Relaxed structures from a DFT study of vanadium (V, which isn't a vacancy) on W's site in WO3 (P21/c)

They can include metastable forms and reference structures, such as a clean host or a free molecule. Learned potentials proposed many of the starting structures, and made any amorphous part.

A periodic cell (O48VW15, net moment 1 μB), relaxed in HSE06 with forces of up to 0.30 eV/Å left:
64
Lattice="0 -10.3897 0 10.5708 0 0.0118 5.0934 -5.1948 7.7434" pbc="T T T"
O 1.273 -8.804 0.002
O 3.949 -6.776 0.038
O 9.242 -1.572 0.048
O 9.237 -6.781 0.058
O 3.981 -1.579 0.055
V 1.133 -9.089 1.578
O 7.817 -10.453 1.721
O 2.497 -10.425 1.722
O 10.504 -10.255 1.677
O 5.079 -10.236 1.699
W 6.543 -9.131 1.667
O 2.496 -5.27 1.74
O 7.785 -5.312 1.742
O 5.083 -5.071 1.708
O 10.377 -5.043 1.697
W 1.242 -3.956 1.654
W 6.532 -4.028 1.672
O 2.697 -7.961 2.116
O 5.396 -7.641 2.132
O 10.68 -7.64 2.139
O 2.686 -2.624 2.143
O 10.683 -2.433 2.142
W 3.985 -11.774 2.222
W 9.192 -11.77 2.204
O 7.99 -7.903 2.191
W 3.861 -6.63 2.197
W 9.228 -6.582 2.222
O 8 -2.705 2.177
O 5.419 -2.458 2.182
O 6.476 -9.389 3.829
O 6.484 -4.199 3.839
O 11.771 -4.172 3.825
O 3.937 -11.402 3.921
O 9.18 -11.388 3.904
O 11.755 -9.37 3.854
O 3.86 -6.25 3.9
O 9.207 -6.197 3.921
W 6.451 -8.997 5.527
W 11.738 -9.015 5.525
W 6.456 -3.831 5.537
W 11.739 -3.799 5.526
O 4.95 -13.185 5.622
O 10.229 -13.174 5.596
O 7.629 -12.858 5.586
O 12.923 -12.844 5.572
O 4.941 -7.987 5.599
O 10.219 -7.977 5.621
O 7.631 -7.648 5.57
O 12.917 -7.649 5.597
O 10.59 -10.569 6.047
O 7.904 -10.266 6.007
O 13.197 -10.274 6.016
O 5.3 -5.378 6.024
O 7.9 -5.08 6.032
O 13.186 -5.066 6.014
W 9.121 -11.604 6.078
W 14.421 -11.605 6.098
O 5.316 -10.564 6.059
W 9.142 -6.418 6.092
W 14.394 -6.417 6.081
O 10.596 -5.357 6.052
O 11.698 -13.984 7.706
O 6.415 -8.799 7.694
O 11.692 -8.821 7.725

A periodic cell (O48VW15, charge +3), relaxed in DD-RSH-CAM with forces of up to 0.21 eV/Å left:
64
Lattice="0 -10.3897 0 10.5708 0 0.0118 5.0934 -5.1948 7.7434" pbc="T T T"
O 3.756 -6.727 0.046
O 4.008 -1.433 0.042
O 9.114 -1.437 0.032
O 2.617 -8.918 1.159
W 6.528 -9.172 1.636
O 5.095 -5.006 1.647
W 1.243 -3.963 1.634
O 2.41 -10.168 1.731
O 10.329 -10.191 1.735
O 7.773 -5.311 1.684
W 6.611 -3.99 1.668
O 7.748 -10.482 1.846
O 5.056 -10.216 1.765
O 2.489 -5.268 1.829
O 10.383 -5.053 1.768
O 5.414 -7.571 1.946
O 8.036 -7.898 2.015
O 10.763 -7.649 2.007
O 2.625 -2.545 1.978
O 10.598 -2.422 1.985
W 9.223 -6.585 2.147
W 4.011 -6.461 2.113
O 5.37 -2.484 2.126
W 3.991 -11.788 2.161
W 9.151 -11.791 2.209
O 7.935 -2.732 2.185
V 11.459 -9.198 2.297
O 2.819 -8.087 2.264
O 6.461 -4.273 3.707
O 6.423 -9.164 3.792
O 3.947 -6.292 3.82
O 9.165 -6.336 3.843
O 11.714 -3.964 3.792
O 3.852 -11.509 3.862
O 9.221 -11.487 3.897
O 11.488 -9.427 3.928
W 6.568 -3.969 5.396
W 6.413 -8.942 5.504
W 11.698 -3.75 5.504
O 7.643 -12.969 5.57
O 12.978 -12.897 5.649
O 12.945 -7.733 5.569
O 5.081 -13.168 5.73
O 10.262 -13.069 5.69
O 4.963 -7.862 5.679
O 10.269 -7.932 5.714
O 7.664 -7.688 5.652
W 11.857 -9.085 5.779
O 13.091 -5.139 5.828
O 5.178 -10.476 5.884
O 7.762 -10.347 5.855
O 13.072 -10.348 5.91
O 10.482 -5.279 5.896
O 7.788 -5.152 5.947
W 3.969 -11.765 6.019
W 9.046 -11.574 6.092
W 9.216 -6.516 6.066
W 14.381 -6.347 6.087
O 5.221 -5.232 6.072
O 10.434 -10.477 6.162
O 11.699 -14.158 7.678
O 14.398 -11.869 7.743
O 6.393 -8.945 7.675
O 11.761 -8.779 7.693

A periodic cell (O48VW15, charge +2, net moment 1 μB), relaxed in DD-RSH-CAM with forces of up to 0.44 eV/Å left:
64
Lattice="0 -10.3897 0 10.5708 0 0.0118 5.0934 -5.1948 7.7434" pbc="T T T"
O 9.266 -6.703 0.047
O 9.242 -1.469 0.033
O 3.911 -6.726 0.056
O 0.743 -8.078 0.861
O 2.497 -10.455 1.649
W 6.372 -3.865 1.637
O 5.126 -10.253 1.738
W 6.58 -9.201 1.651
O 10.42 -5.133 1.724
O 5.081 -5.021 1.67
W 1.292 -4.037 1.657
O 7.844 -10.499 1.833
O 10.526 -10.295 1.846
O 7.688 -5.274 1.756
O 2.529 -5.326 1.857
O 10.763 -7.726 1.97
O 5.457 -7.636 2.012
O 10.677 -2.507 2.014
O 8.063 -7.91 2.065
W 8.995 -6.399 2.114
O 7.993 -2.77 2.094
O 2.729 -2.681 2.078
O 5.397 -2.384 2.069
W 3.866 -11.712 2.17
V 11.852 -9.441 2.169
W 3.912 -6.693 2.226
W 9.188 -1.479 2.201
O 2.762 -7.983 2.279
O 6.443 -4.134 3.716
O 6.472 -9.279 3.82
O 9.18 -6.268 3.826
O 11.751 -4.085 3.823
O 9.222 -11.588 3.901
O 3.849 -11.437 3.863
O 11.819 -9.454 3.898
O 4.04 -6.302 3.917
W 6.453 -3.838 5.399
W 6.503 -9.027 5.522
W 11.775 -3.823 5.526
O 13.004 -12.919 5.617
O 10.328 -7.924 5.591
O 7.735 -7.734 5.602
O 13.003 -7.737 5.619
O 5.037 -13.142 5.654
O 10.313 -13.139 5.707
O 7.671 -12.98 5.676
W 11.762 -8.972 5.668
O 5.056 -7.916 5.71
O 7.845 -10.386 5.888
O 10.537 -5.329 5.944
O 13.177 -5.16 5.879
O 7.826 -5.126 5.945
O 5.237 -10.519 5.953
O 13.132 -10.341 6.018
W 9.114 -6.391 6.048
W 9.147 -11.636 6.102
W 14.41 -11.605 6.082
O 10.521 -10.509 6.051
W 14.484 -6.391 6.079
O 5.315 -5.249 6.1
O 11.771 -14.163 7.692
O 6.496 -8.975 7.703
O 11.676 -8.809 7.662
O 9.084 -6.699 7.74

A periodic cell (O48VW15, charge +1), relaxed in DD-RSH-CAM with forces of up to 0.17 eV/Å left:
64
Lattice="0 -10.3897 0 10.5708 0 0.0118 5.0934 -5.1948 7.7434" pbc="T T T"
O 9.252 -6.712 0.018
O 9.233 -1.479 0.03
O 3.926 -6.728 0.067
O 0.768 -8.147 0.801
W 6.57 -9.197 1.646
W 1.295 -4.033 1.648
W 6.424 -3.889 1.615
O 2.472 -10.415 1.668
O 5.12 -10.256 1.718
O 5.139 -5.054 1.661
O 10.435 -5.106 1.692
O 7.823 -10.506 1.836
O 7.774 -5.284 1.779
O 10.456 -10.319 1.867
O 2.554 -5.307 1.856
V 11.757 -9.361 2.045
O 5.474 -7.644 2.024
O 10.826 -7.635 2.003
O 10.656 -2.514 2.033
O 5.356 -2.423 2.007
W 3.846 -11.697 2.146
O 8.053 -7.925 2.067
W 9.077 -6.473 2.117
O 7.979 -2.751 2.1
O 2.692 -2.658 2.082
W 9.194 -11.854 2.223
W 3.928 -6.676 2.245
O 2.813 -7.968 2.322
O 6.446 -4.123 3.725
O 3.866 -11.43 3.844
O 6.463 -9.299 3.825
O 9.251 -6.325 3.827
O 11.74 -4.099 3.824
O 9.194 -11.598 3.926
O 11.738 -9.346 3.868
O 4.067 -6.261 3.937
W 6.441 -3.837 5.407
W 6.501 -9.026 5.524
W 11.766 -3.823 5.526
O 5.017 -13.134 5.615
O 12.989 -12.917 5.599
W 11.772 -8.977 5.6
O 7.736 -7.737 5.579
O 13.012 -7.724 5.601
O 10.3 -13.145 5.705
O 7.654 -12.983 5.714
O 5.062 -7.905 5.711
O 10.318 -7.925 5.66
O 7.839 -10.385 5.905
O 7.831 -5.138 5.884
O 13.175 -5.149 5.89
O 5.232 -10.509 5.959
O 10.515 -10.512 6.04
O 13.124 -10.345 5.962
W 9.12 -6.403 6.036
O 10.539 -5.327 5.958
W 9.145 -11.633 6.114
W 14.409 -11.609 6.059
W 14.475 -6.389 6.08
O 5.312 -5.236 6.124
O 11.772 -14.15 7.685
O 6.51 -8.951 7.693
O 11.73 -8.844 7.651
O 9.03 -6.67 7.735

A periodic cell (O48VW15, net moment 1 μB), relaxed in DD-RSH-CAM with forces of up to 0.13 eV/Å left:
64
Lattice="0 -10.3897 0 10.5708 0 0.0118 5.0934 -5.1948 7.7434" pbc="T T T"
O 3.93 -6.72 0.039
O 9.226 -6.709 0.048
O 3.963 -1.513 0.046
O 9.207 -1.524 0.045
V 1.27 -9.112 1.565
O 5.194 -10.335 1.736
O 10.569 -10.338 1.703
W 6.531 -9.09 1.677
O 5.212 -5.188 1.723
O 10.504 -5.135 1.745
W 6.568 -4.054 1.669
W 1.242 -3.922 1.661
O 2.56 -10.362 1.786
O 7.932 -10.338 1.776
O 7.92 -5.202 1.817
O 2.613 -5.13 1.791
O 2.594 -7.805 2.109
O 10.568 -7.774 2.068
O 5.28 -7.737 2.092
O 5.313 -2.579 2.107
O 2.6 -2.525 2.112
O 10.587 -2.471 2.078
W 3.996 -11.791 2.21
W 9.119 -11.757 2.211
O 7.885 -7.79 2.154
W 3.834 -6.572 2.202
W 9.258 -6.609 2.218
O 7.879 -2.613 2.164
O 6.471 -9.334 3.84
O 6.461 -4.147 3.849
O 11.753 -4.1 3.835
O 3.979 -11.476 3.906
O 9.171 -11.448 3.907
O 11.734 -9.311 3.86
O 3.878 -6.269 3.901
O 9.264 -6.294 3.918
W 6.454 -8.99 5.533
W 11.765 -9.035 5.53
W 6.48 -3.849 5.545
W 11.74 -3.792 5.533
O 10.287 -13.116 5.646
O 7.69 -12.926 5.614
O 12.984 -12.913 5.614
O 5.003 -7.923 5.636
O 7.695 -7.719 5.608
O 12.982 -7.718 5.62
O 5.018 -13.136 5.686
O 10.293 -7.932 5.701
O 13.141 -10.355 5.93
O 7.846 -5.161 5.944
O 5.251 -10.501 6.033
O 10.519 -10.516 6.014
O 7.833 -10.331 5.974
O 5.231 -5.321 6.014
O 10.533 -5.297 6.027
O 13.117 -5.131 5.972
W 9.105 -11.601 6.087
W 14.437 -11.623 6.094
W 9.159 -6.436 6.085
W 14.381 -6.412 6.089
O 6.442 -14.079 7.736
O 11.696 -14.028 7.723
O 11.738 -8.906 7.728
O 6.41 -8.836 7.707

A periodic cell (O48VW15, charge -1), relaxed in DD-RSH-CAM with forces of up to 0.23 eV/Å left:
64
Lattice="0 -10.3897 0 10.5708 0 0.0118 5.0934 -5.1948 7.7434" pbc="T T T"
O 3.989 -6.7 0.045
O 9.173 -6.631 0.04
O 9.276 -1.497 0.037
O 1.277 -8.949 0.051
O 3.899 -1.453 0.051
V 11.621 -9.067 1.642
W 6.564 -9.184 1.677
W 1.299 -3.987 1.669
W 6.421 -3.885 1.698
O 7.854 -10.44 1.797
O 5.164 -10.299 1.757
O 10.445 -10.253 1.769
O 2.555 -5.273 1.782
O 5.155 -5.117 1.791
O 10.455 -5.075 1.776
O 2.501 -10.429 1.904
O 7.844 -5.221 1.918
O 10.614 -7.656 1.992
O 5.363 -2.467 2.014
O 2.66 -7.894 2.083
O 7.954 -7.863 2.138
O 5.367 -7.705 2.1
O 2.7 -2.695 2.125
O 8.002 -2.656 2.097
O 10.691 -2.462 2.099
W 9.238 -11.781 2.213
W 3.754 -11.618 2.198
W 3.877 -6.662 2.207
W 9.125 -6.502 2.217
O 3.932 -11.491 3.922
O 9.192 -11.505 3.924
O 6.486 -9.325 3.857
O 11.693 -9.225 3.875
O 3.869 -6.343 3.918
O 9.24 -6.314 3.936
O 11.773 -4.123 3.863
O 6.45 -4.031 3.873
O 12.945 -12.884 5.637
W 6.465 -9.007 5.553
W 11.738 -9.007 5.56
O 7.658 -7.689 5.631
W 6.454 -3.821 5.579
W 11.75 -3.811 5.559
O 4.972 -13.154 5.749
O 10.263 -13.159 5.669
O 7.652 -12.89 5.707
O 4.981 -7.968 5.665
O 12.939 -7.68 5.68
O 10.24 -7.953 5.758
O 13.158 -10.3 5.898
O 7.862 -5.113 5.926
O 5.277 -10.533 6.012
O 10.559 -10.546 5.988
O 7.882 -10.312 5.963
O 5.27 -5.35 5.958
O 10.553 -5.333 6.025
O 13.162 -5.11 5.97
W 9.131 -11.614 6.085
W 14.413 -11.599 6.078
W 9.134 -6.417 6.087
W 14.404 -6.423 6.074
O 11.716 -14.083 7.716
O 6.441 -8.891 7.707
O 11.709 -8.942 7.726

A periodic cell (O48VW15, net moment 1 μB), relaxed in DD-RSH-CAM with forces of up to 0.39 eV/Å left:
64
Lattice="0 -10.3897 0 10.5708 0 0.0118 5.0934 -5.1948 7.7434" pbc="T T T"
O 1.257 -8.872 0.011
O 3.95 -6.699 0.031
O 9.241 -6.701 0.049
O 9.242 -1.49 0.039
O 3.991 -1.506 0.053
V 1.121 -9.102 1.579
O 10.535 -10.278 1.727
W 6.547 -9.135 1.671
W 1.252 -3.961 1.658
W 6.539 -4.031 1.678
O 2.518 -10.389 1.779
O 7.853 -10.405 1.783
O 5.124 -10.274 1.753
O 2.549 -5.218 1.796
O 7.847 -5.25 1.798
O 5.149 -5.121 1.761
O 10.437 -5.087 1.754
O 2.649 -7.914 2.057
O 7.943 -7.844 2.132
O 5.343 -7.687 2.076
O 10.63 -7.684 2.083
O 7.963 -2.651 2.118
O 2.654 -2.583 2.087
O 5.372 -2.501 2.14
O 10.641 -2.468 2.078
W 3.987 -11.782 2.214
W 9.189 -11.768 2.193
W 3.848 -6.636 2.185
W 9.225 -6.584 2.216
O 6.472 -9.307 3.837
O 6.49 -4.127 3.847
O 11.766 -4.091 3.832
O 3.939 -11.477 3.913
O 9.189 -11.466 3.894
O 11.742 -9.284 3.866
O 3.856 -6.334 3.889
O 9.21 -6.277 3.915
W 6.457 -8.994 5.536
W 11.741 -9.012 5.536
W 6.461 -3.828 5.542
W 11.744 -3.797 5.534
O 10.279 -13.13 5.649
O 7.677 -12.913 5.642
O 12.968 -12.898 5.635
O 7.678 -7.699 5.628
O 5.001 -13.141 5.666
O 4.992 -7.941 5.652
O 10.268 -7.932 5.68
O 12.965 -7.705 5.657
O 7.856 -10.32 5.946
O 5.265 -10.517 6.007
O 10.539 -10.525 5.997
O 13.15 -10.329 5.953
O 5.247 -5.333 5.966
O 10.543 -5.311 5.999
O 7.852 -5.134 5.984
O 13.136 -5.12 5.95
W 9.116 -11.6 6.074
W 14.42 -11.603 6.093
W 9.141 -6.416 6.093
W 14.388 -6.413 6.075
O 11.695 -14.063 7.715
O 6.42 -8.876 7.702
O 11.692 -8.899 7.736
